DFT results

[AM05] Nb6CN2 [No. 164], -3% biaxial strain in (0001), no Poisson relaxation (remark: doubtful: the average over energy may be far from the value at the Fermi level itself, and can even change the other way): electronic density of states near the Fermi level (within about 0.2 eV) = 0.427 states/eV per atom
[PBE] magnesium zinc oxide (MgZnO2) [No. 156], uniaxial strain ε = +0.8% along [0001]: conduction-band effective mass = 0.26 m_e
[PBEsol] Pb3CdSeTe3 [No. 38]: harmonic mean of the directional hole effective masses = 0.092 m_e
[PBE+D3(BJ)+U] copper cadmium gallium sulfide (CuCd2GaS4) [No. 121], -3.6% equibiaxial strain in (100): calculated minimum direct band gap = 1.039 eV
[PBEsol] Fe-Ir-Sn compound FeIr3Sn4 [No. 146] (remark: not the ground state): volumetric mass density = 13.59 g cm⁻³, avg. NN distance rNN = 2.672 Å, a = 7.269 Å, lattice parameter c = 8.870 Å, ⟨dNN⟩ (Fe site, 7-fold coordination) = 2.735 Å
[EAM (force field)] WAl [R-3m] (remark: doubtful: it relaxed to a cell whose proportions differ from the given one's by over 8%): atomic volume = 17.4 Å³ per atom
[r2SCAN] tungsten hafnium oxide (WHfO4) [No. 65] (remark: doubtful: it includes the strain energy of another functional's geometry): enthalpy of formation = -2.74 eV atom⁻¹
[PBE] hcp iron [No. 194], +0.75% equibiaxial strain in (10-10) (remark: doubtful): electronic density of states near the Fermi level (within about 0.2 eV) = 1.308 states/eV per atom, average electron speed at the Fermi level = 3.538 10⁵ m/s, elastic strain energy = 2.057 meV atom⁻¹, average in-plane stress (tensile positive) = 4.497 GPa
[PBE+U] gadolinium tungsten carbide (GdWC2) [No. 62]: calculated gap between occupied and unoccupied bands at the sampled k-points (may overestimate the band gap, reported as 0 below 0.1 eV) = 0.00 eV
[HSE06@PBE] YAuO2 [P63/mmc], +3% biaxial strain in the (0001) plane: calculated minimum direct band gap = 3.554 eV
[mBJ] Sn2Ge2SSe3 [No. 6], [010]–[001] shear strain: +1.8%: conduction-band effective mass = 0.25 m_e
[PBEsol] Pb2MgS2Se [No. 156]: harmonic mean of the directional hole effective masses = 0.212 m_e
[PBE] Ti-Co-Cu compound Ti2CoCu [No. 123], +2% equibiaxial strain in (100): lattice parameter c = 6.415 Å, volumetric mass density = 6.447 g cm⁻³, avg. NN distance rNN = 2.613 Å, minimum first-shell distance around Ti = 2.588 Å, longest center-to-vertex distance in the Ti coordination polyhedron = 3.374 Å, strain component in the direction normal to (100) = -2.820 %
[LDA] In2Al2PAs3 [No. 160], in the unit cell of In2Ga2PAs3: harmonic mean of the directional hole effective masses = 0.134 m_e
[r2SCAN] molybdenum vanadium sulfide (MoVS4) [No. 187]: net magnetization = 0.16 μ_B/atom
[RPBE] alpha-gallium nitride, [0001]–[11-20] shear strain: +3.6%: calculated band gap Eg = 1.54 eV [experiment: unstrained GaN (P63mc): band gap 3.34 eV]
[WC] Pd-Pt-Mn compound PdPtMn2 [No. 216] (remark: not the ground state): electronic density of states near the Fermi level (within about 0.2 eV) = 0.988 states/eV per atom, average electron speed at the Fermi level = 3.243 10⁵ m/s, degree of spin polarisation around EF = -26.15 %, maximum local spin moment = 3.790 μB [experiment: PdPtMn2 (L1_0 (CuAu-I type), Pt/Pd disordered, P4/mmm): ordered moment 4.093 μB (for Mn, 296 K, neutron powder diffraction)]
[HSE06@PBE] KLi2BN2 [No. 139]: calculated band gap Eg = 4.83 eV
[PBE] GeSi3 [No. 25], external pressure of 3 GPa: harmonic mean of the directional hole effective masses = 0.196 m_e
[PET-OMat-S (machine-learned potential)] smithsonite (zinc carbonate), +1.5% equibiaxial strain in (10-10): atomic volume = 10.0 Å³ per atom [experiment: unstrained ZnCO3 (R-3c): volume 9.39 Å³/atom (diffraction)]
[LDA] Rb-Y-Al compound RbYAl8 [No. 12], +0.5% equibiaxial strain in (010): atomic volume = 20.9 Å³ per atom
[PBE+SOC] platinum nickel germanide (PtNiGe2) [No. 26], uniaxial strain ε = +1.2% along [010]: calculated band gap Eg = 0.00 eV
[PBE] cubic perovskite barium iridate: electronic density of states near the Fermi level (within about 0.2 eV) = 0.880 states/eV per atom, degree of spin polarisation around EF = -23.37 %
[PBE] rock-salt TiC [Fm-3m], at 6 GPa: electronic density of states near the Fermi level (within about 0.2 eV) = 0.147 states/eV per atom
[LAK] tungsten phosphide [No. 187], external pressure of 2.5 GPa: atomic volume = 14.5 Å³ per atom [experiment: WP (Pnma) at ambient pressure: volume 14.39 Å³/atom (diffraction)]
[PBEsol] 4H-BaSrMn2O6, +3% biaxial strain in (0001), no Poisson relaxation (remark: not the ground state): net magnetization = 0.60 μ_B/atom
[PBEsol] hafnium germanate [No. 65]: harmonic mean of the directional hole effective masses = 1.675 m_e
[PBEsol] CaGa2 [P6/mmm]: electronic density of states near the Fermi level (within about 0.2 eV) = 0.441 states/eV per atom, average electron speed at the Fermi level = 7.034 10⁵ m/s
[PBE] CrNbO4 [Cmmm] (remark: without LO-TO splitting): top zone-centre optical mode = 702 cm⁻¹
[PBEsol] Au-Pb compound AuPb4 [No. 68], [100]–[001] shear strain: +3.6%: electronic density of states near the Fermi level (within about 0.2 eV) = 0.498 states/eV per atom, shear stress τ = 0.531 GPa
[SevenNet-0 (machine-learned potential)] Sr-Mn-Zn-Bi compound Sr2Mn2ZnBi3 [No. 107]: shear modulus (VRH average) = 15.26 GPa, Young's modulus (Voigt–Reuss–Hill average) = 39.88 GPa, c11 = 57.35 GPa, c12 = 28.60 GPa, c13 = 22.61 GPa, c33 = 49.54 GPa
[GW (G0W0@PBEsol)] anatase hafnium oxide [No. 141]: calculated minimum direct band gap = 6.666 eV [experiment: HfO2 (monoclinic, P21/c): smallest direct gap 5.61 eV (powder, 300 K, diffuse reflectance)]